First-principles data

Formula & Symmetry & Case & lab value & Functional & Remark & Result \\
\hline
SrLaIr & P3m1 & - & - & PBEsol & - & average volume per atom 34 A^3/atom \\
V2FePd5 & I4/mmm & - & - & BEEF-vdW & - & calculated energy gap 0.0 eV \\
SnBiTe$_{3}$ & R$\bar{3}$ & - & - & PBEsol+D3(BJ) & - & average volume per atom 32 A^3/atom \\
Ag$_{3}$AuSe$_{2}$ & R32 & on the lattice of Ag3AuS2 & unstrained Ag3AuSe2 (I4132): band gap = 0.9 eV (powder, diffuse reflectance) & r2SCAN+D4 & - & calculated E$_{g}$ (direct) 1.556 eV \\
ScY$_{2}$LuO$_{6}$ & P3m1 & - & - & SCAN+rVV10 & doubtful: it includes the strain energy of another functional's geometry & ΔH$_{f}$ -3.9 eV per atom \\
ordered Hg$_{0.5}$Mg$_{0.5}$Se$_{0.75}$Te$_{0.25}$ & P$\bar{4}$m2 & - & - & PET-OMat-S (machine-learned potential) & - & elastic stiffness c44 17.08 GPa; ν$_{VRH}$ 0.351; polycrystalline longitudinal sound velocity 3.239 km/s; polycrystalline transverse sound velocity 1.552 km/s; Debye temperature (elastic) 166.8 K \\
VTa$_{2}$ & P$\bar{3}$m1 & - & - & LDA+SOC & - & calculated energy gap 0.0 eV \\
Ni4AuAl3 & P4/mmm & - & - & PBEsol & - & ΔH$_{f}$ -0.5 eV per atom \\
MgIn$_{2}$ZrN$_{4}$ & I$\bar{4}$2m & - & - & PBEsol & - & elastic stiffness c13 115.3 GPa; elastic stiffness c33 168.3 GPa; elastic stiffness c44 66.84 GPa; ν$_{VRH}$ 0.342; polycrystalline longitudinal sound velocity 5.906 km/s; polycrystalline transverse sound velocity 2.897 km/s \\
HfSnGe2O8 & Cm & - & - & HSE03 & - & Debye temperature (elastic) 476.6 K \\
HfMo$_{3}$ & P4/mmm & - & - & PET-OMAD-S (machine-learned potential) & - & bulk modulus B$_{0}$ 201 GPa \\
MnAlSn & Pnma & - & - & PET-OMat-S (machine-learned potential) & - & ΔH$_{f}$ 0.1 eV per atom \\